We ran HSE06+D3 on PrB6 in Pm-3m, no. 221 and found that its atomic volume is 9.8 Å3/atom. Experiment gives it a volume of 10.00 Å³/atom (diffraction).
We ran vdW-DF2 on CaCl2-type CaBr2 in Pnnm and found that its atomic volume is 34.5 Å3/atom. Measurements on it find a volume of 32.74 Å³/atom (diffraction).
We ran BEEF-vdW on GdPd in Cmcm, no. 63 and found that its atomic volume is 23.9 Å3/atom. In experiments on it, the volume is 22.41 Å³/atom (diffraction).
We ran HSE on YIG (Y3Fe5O12) and found that its atomic volume is 11.8 Å3/atom. As measured, it has a volume of 11.79 Å³/atom (diffraction).
When szomolnokite (FeSO4·H2O) is calculated with r²SCANh, the atomic volume is 10.1 Å3/atom. When it is measured, the volume is 10.12 Å³/atom (diffraction).
When HoMnO3 in P6_3cm, no. 185 is calculated with PBE+D3, the atomic volume is 12.2 Å3/atom. In experiments on HoMnO3 (P63cm), the volume is 12.43 Å³/atom (diffraction).
We ran rVV10 on antifluorite Rb2S in Fm-3m, no. 225 and found that its atomic volume is 38.7 Å3/atom. As measured, it has a volume of 37.31 Å³/atom (diffraction).
We ran r²SCAN on YFe3 in R-3m, no. 166 and found that its atomic volume is 15.8 Å3/atom.
We ran B3LYP on wurtz-stannite Cu2MgSiS4 and found that its atomic volume is 19.8 Å3/atom. As measured, it has a volume of 18.83 Å³/atom (293 K, diffraction).
We ran RPBE on wurtzite AlN in P63mc and found that its atomic volume is 10.8 Å3/atom. Experimentally, it has a volume of 10.43 Å³/atom (diffraction).
When TaMn2 in P63/mmc is calculated with RPBE, the atomic volume is 13.6 Å3/atom. Experiment gives it a volume of 13.26 Å³/atom (diffraction).
When Ca5(BO3)3F in Cm, no. 8 is calculated with GGA-PBE, the atomic volume is 12.9 Å3/atom. Experimentally, it has a volume of 12.59 Å³/atom (diffraction).
We ran BLYP on A15 Mo3Al in Pm-3n and found that its atomic volume is 15.9 Å3/atom.
When colquiriite LiCaAlF6 is calculated with HSEsol, the atomic volume is 11.4 Å3/atom. When it is measured, the volume is 11.63 Å³/atom (diffraction).
We ran DFT-LDA on tetragonal BaTiO3 in P4mm and found that its atomic volume is 12.3 Å3/atom. Measurements on BaTiO3 (P4mm) find a volume of 12.85 Å³/atom (diffraction).
When K2WO4 in C2/m is calculated with vdW-DF3-opt2, the atomic volume is 18.0 Å3/atom. As measured, K2WO4 (C2/m) has a volume of 18.36 Å³/atom (diffraction).
When alpha-ZrSi is calculated with PET-MAD (a learned potential that was trained on r²SCAN), at its own relaxed structure and not DFT's, the atomic volume is 17.7 Å3/atom. When it is measured, the volume is 17.41 Å³/atom (diffraction).
We ran r²SCAN+rVV10 on spinel ZnCr2Se4 and found that its atomic volume is 20.6 Å3/atom.
We ran r²SCAN+D3 on kesterite-type Cu2ZnGeSe4 and found that its atomic volume is 21.4 Å3/atom. When Cu2ZnGeSe4 (I-42m) is measured, the volume is 21.73 Å³/atom (diffraction).
We ran HSE on K3NaSn3Se8 in P4/nbm, no. 125 and found that its atomic volume is 31.6 Å3/atom.
When spinel MnFe2O4 in Fd-3m is calculated with PBE+U, the atomic volume is 11.5 Å3/atom. In experiments on it, the volume is 10.96 Å³/atom (diffraction).
When CsLu7S11 in Cmce is calculated with r²SCAN0, the atomic volume is 25.4 Å3/atom. In the lab, it shows a volume of 25.13 Å³/atom (293 K, diffraction).
When trigonal SrGe2 is calculated with rev-vdW-DF2, the atomic volume is 25.4 Å3/atom. In experiments on it, the volume is 25.11 Å³/atom (diffraction).
When NaH3Se2O6 in P21/c is calculated with DFT-LDA, the atomic volume is 10.6 Å3/atom.